DFT results

In the lab, Cu2O(SeO3) (cubic chiral, P213) shows an ordered moment of 0.92 μB (for Cu, 20 K, neutron powder diffraction). In the lab, Cu2O(SeO3) (P213) shows a saturation moment per atom of 0.1429 μB (single crystal, 2 K, SQUID magnetometry). We ran r2SCAN meta-GGA on Cu2O(SeO3) (R3m) and found that its maximum local magnetic moment is 0.63 μB and its volume magnetization μ0M is 0.00 T. We ran r2SCAN+rVV10 on YNi2Ge2 (#139) and found that its theoretical bandgap is 0.00 eV.